{"compound": "BaN2Zr", "space_group": "I-42d, tetragonal", "method": "SOGGA", "volume [Å³ per atom]": 18.7}
{"compound": "Ba2OSnSr", "space_group": "P4/mmm, tetragonal", "method": "PBEsol", "volume [Å³ per atom]": 29.8}
{"compound": "15R-carborundum", "system": "-0.8% uniaxial strain along [11-20]", "method": "Tersoff (force field)", "volume [Å³ per atom]": 10.3, "measured": "unstrained SiC (P3m1): volume 10.33 Å³/atom (diffraction)"}
{"compound": "Be2SSe3Zn2", "space_group": "Cm, monoclinic", "method": "r2SCAN", "volume [Å³ per atom]": 19.0}